At the RPBE level, Cd5S4Se in I-4m2 shows an atomic volume of 28.2 Å³/atom.
At the EAM (force field) level, NiAg in P-6m2, No. 187 shows an atomic volume of 14.5 Å³/atom.
At the DFT-r2SCAN level, HfZrMo4N6 in P312, No. 149 ((0001) plane strained biaxially by -1%) shows an atomic volume of 10.5 Å³/atom.
According to DFT-r2SCAN, GePb3 in P-4m2, No. 115 has an atomic volume of 36.8 Å³/atom.
At the DFT-PBE level, MgSnTe2 in P4/mmm, No. 123 shows an atomic volume of 30.0 Å³/atom.
At the DFT-PBE level, Sc2GaN3 in C2/c, No. 15 shows an atomic volume of 11.0 Å³/atom.
At the DFT-PBE level, CuIn in R-3m, No. 166 (at 20 GPa) shows an atomic volume of 15.4 Å³/atom.
In the lab, In (I4/mmm) shows a volume of 25.49 Å³/atom (diffraction). According to DFT-PBEsol, In in P63/mmc, No. 194 has an atomic volume of 25.3 Å³/atom.